Q: What does PBEsol give for NaAlSe2 [C2] (+1.2% uniaxial strain along [010])?
A: The volume is 37.0 Å³ per atom.
In the lab, unstrained NaAlSe2 (C2/c) shows a volume of 24.88 Å³/atom (diffraction).

Q: What does PBEsol give for Ni2P2Sm [Fmmm]?
A: The volume is 14.1 Å³ per atom.